First-principles data

Compound	Space group	System	expt.	Theory	Remark	Volume [Å³ per atom]
In5P4Sb	I-4m2	+0.75% uniaxial strain along [001]	-	r2SCAN	-	28
B2 MnPd	Pm-3m	-1% biaxial strain in the (111) plane	unstrained MnPd (Pm-3m): volume 15.63 Å³/atom (diffraction)	WC	not the ground state	14
ZrMnSb	P4/nmm	-	-	MACE-MPA-0 (machine-learned potential)	doubtful: it relaxed to a cell whose proportions differ from the given one's by over 8%	19
GeSi₂	P-3m1	+1.2% (0001) biaxial strain	-	GFN1-xTB (tight binding)	-	23
C₂₀H₁₄N₂S₆	P2₁/c	at a pressure of 3 GPa	C20H14N2S6 (P21/c) at ambient pressure: volume 12.11 Å³/atom (271 K, diffraction)	rVV10	doubtful: the cell isn't fully relaxed	10
copper indium tin antimonide (Cu₄In₃Sn₃Sb₂)	R3m	-	-	r2SCAN	-	22
potassium zinc cadmium arsenide (K₂ZnCdAs₂)	P-4m2	-	-	PET-OMat-S (machine-learned potential)	-	27
C₄H₈N₂O₄	C2/m	at a pressure of 4 GPa	C4H8N2O4 (C2/m) at ambient pressure: volume 9.35 Å³/atom (diffraction)	rVV10	-	8
magnesium cadmium selenide (MgCdSe₂)	R-3m	-	-	PET-OMAD-S (machine-learned potential)	-	21
intermetallic VAu₆Zn	P4/mmm	-	-	PBEsol	-	17
Cs₆TeSO₈F₂	F-43m	+1.5% (111) biaxial strain	-	HSE06	-	26
magnesium cadmium mercury telluride (Mg₂CdHg₂Te₅)	C2	-	-	PET-OMAD-S (machine-learned potential)	-	34